DFT-r2SCAN run on α-molybdenum disilicide (space group I4/mmm) finished: formation energy = -0.47 eV per atom [measured: formation enthalpy -132 kJ/mol (298 K, Knudsen effusion)]
TASK run on rhombohedral perovskite caesium germanium bromide, using the r2SCAN-rVV10 relaxed structure finished: calculated least direct gap = 1.78 eV